Computed values

When FeGa [Cmcm] is calculated with HSE12 (remark: not the ground state), the theoretical energy band gap is 0.00 eV.
We ran PBEsol on K2PtS2 [Cmc21] and found that its θD from elastic constants is 213.4 K.
When Ni2Co3Pd [P-6m2] (-1.5% biaxial strain in the (11-20) plane) is calculated with PET-OMat-S (machine-learned potential), the E_strained − E_unstrained is 5.253 meV/atom and the ⟨σ∥⟩ (tension positive) is -4.753 GPa.
We ran r2SCAN+rVV10 on 2H-MoTe2 [P63/mmc] (-3% biaxial strain in the (0001) plane) (remark: without LO-TO splitting) and found that its highest Γ-point phonon frequency is 296 cm⁻¹. Experimentally, unstrained MoTe2 (P63/mmc) has a highest zone-centre phonon of 290 cm⁻¹ (micro-Raman).
When tantalum vanadium carbide (TaV₃C₄) [Pm3̄m] is calculated with r2SCAN-L, the average volume per atom is 9.7 Å3/atom.
We ran PET-OMAD-S (machine-learned potential) on ordered Ge₀.₁₂₅Si₀.₈₇₅ [P4̄m2] (-1.5% [001] uniaxial strain) and found that its E_strained − E_unstrained is 1.298 meV/atom and its longitudinal stress in uniaxial tension (+) or compression (−) is -1.340 GPa.
When paramontroseite vanadium(IV) oxide [Pnma] ((001) in-plane biaxial strain of +2%) is calculated with HSE06, the average volume per atom is 10.9 Å3/atom. As measured, unstrained VO2 (Pnma) has a volume of 11.21 Å³/atom (diffraction).
We ran PET-OMat-S (machine-learned potential) on tantalum nickel phosphide (TaNiP) [P6₃/mmc] and found that its second-order elastic constant C44 is 124.7 GPa, its Poisson's ratio from the Hill-averaged bulk and shear moduli is 0.297, its vL (polycrystal) is 5.834 km s⁻¹, its polycrystalline transverse sound velocity is 3.133 km s⁻¹ and its θD from elastic constants is 437.2 K.
When lead tin sulfide (Pb₃SnS₄) [Amm2] ((001) in-plane biaxial strain of +0.8%) is calculated with r2SCAN+rVV10, the average volume per atom is 25.6 Å3/atom.
We ran HSE06 on Cs2Al2N2S [C2/m] and found that its theoretical lowest direct bandgap is 2.477 eV.
When TlLi₂PBr₆ [R3̄] is calculated with GAM (remark: without LO-TO splitting), the highest Γ-point phonon frequency is 286 cm⁻¹.
When the Mn-Co-Ga compound MnCo₃Ga₄ [P4/mmm] is calculated with r2SCAN (remark: doubtful: the cells may be in different spin or electronic states, so their differences needn't come from the stated change), the average DOS within approximately ±0.2 eV of the Fermi level is 0.432 states/eV per atom, the spin polarization near EF is -3.95 % and the maximum site-projected spin moment is 3.332 μB.